At the BEEF-vdW level, Ti6Al2C in Fm-3m, #225 (remark: doubtful: it includes the strain energy of another functional's geometry) shows a formation energy per atom of -0.4 eV atom⁻¹.

According to r²SCAN+D3(BJ), C20H14N2S6 in P21/c (at 4.5 GPa) (remark: without LO-TO splitting) has an ω_max(Γ) of 3226 cm-1.

At the r²SCAN+rVV10 level, Co4LiIn3 in P4/mmm shows a formation energy per atom of 0.2 eV atom⁻¹.

According to DFT-PBEsol, Fe3PtO in Pm-3m, #221 (parallel magnetic moments) has a total magnetic moment per atom of 1.6 μB/atom.

At the r²SCAN+D3(BJ) level, Te3As4 in R-3m, #166 (+2.4% equibiaxial strain in (0001), other strain components zero) shows a calculated band-gap energy of 0.0 eV.

According to hybrid DFT (HSE06), Ga2AlAs3 in F222, #22 (cell parameters taken from Ga2AlSb3) has a calculated band-gap energy of 0.0 eV.

According to mBJ, HfO2 in Pca21 (-0.75% uniaxial strain along [001]) has a CBM effective mass of 2.30 m0.

According to OFR2, IrCo4NiGa2 in R-3m, #166 has an electronic DOS in a window of about ±0.2 eV centered on the Fermi energy of 0.833 states/eV per atom, a spin polarization around the Fermi energy of -48.88 % and a max. atomic spin moment ms of 1.472 μ_B.

According to SCAN, cubic ScB12 (under 1.5 GPa pressure) has an electronic DOS in a window of about ±0.4 eV centered on the Fermi energy of 0.077 states/eV per atom.

At the PBEsol+DMFT level, Ni2Se3 in R-3m, #166 shows a largest screened d-shell local moment in the paramagnetic phase of 0.076 μ_B, a largest unscreened (instantaneous) d-shell local moment of 1.087 μ_B and a quasi-particle mass in units of the bare band mass of 1.204.

At the DFT (LDA) level, CsRbBr2F4 in R-3m (remark: doubtful: it relaxed to a cell whose proportions differ from the given one's by over 8%) shows a formation energy per atom of -2.3 eV atom⁻¹.

According to DFT (r2SCAN), CsIn3 in I-4m2, #119 (uniaxially strained by -0.5% along [001]) has a strain energy per atom of 0.167 meV atom⁻¹ and a uniaxial stress (tension positive) of -0.269 GPa.

According to hybrid DFT (HSE06), WTaSe4 in Cmm2, #35 has a calculated band-gap energy of 0.0 eV.

Experiment gives S (Fddd) at ambient pressure a volume of 25.76 Å³/atom (298 K, diffraction). At the HSE06+D3(BJ) level, S in I4/mmm, #139 (under 1 GPa pressure) shows a volume per atom of 20 A^3/atom.

As measured, Pt (Fm-3m) has a band gap of 0 eV (a metal, no gap). According to hybrid DFT (HSE06), Pt has a calculated band-gap energy of 0.0 eV.

At the DFT (LDA) level, ZrCo2Al in Fm-3m (remark: doubtful) shows a volume per atom of 13 A^3/atom.